First-principles data

Task: estimate the rVV10 result for 2H-MoTe2 in P63/mmc.
Answer: formation energy -0.18 eV per atom
Experiment gives MoTe2 (P21/m) a formation enthalpy of -84 kJ/mol, or -0.2902 eV/atom (powder, 298.15 K, quoted from O'Hare and Hope).

Q: What does RPBE give for Ge5Si in P3m1 (remark: doubtful: it includes the strain energy of another functional's geometry)?
A: The formation energy is 0.03 eV per atom.

Q: What does revPBE+D3(BJ) give for As2Se3 in C2/m (remark: doubtful: it includes the strain energy of another functional's geometry)?
A: The formation energy is -0.12 eV per atom.
As measured, As2Se3 (P21/c) has a formation enthalpy of -85.9 kJ/mol (at 298 K, by fluorine combustion calorimetry).

Q: What does GGA-PBEsol give for TaVTe8 in P422 (remark: doubtful: it includes the strain energy of another functional's geometry)?
A: The formation energy is -0.22 eV per atom.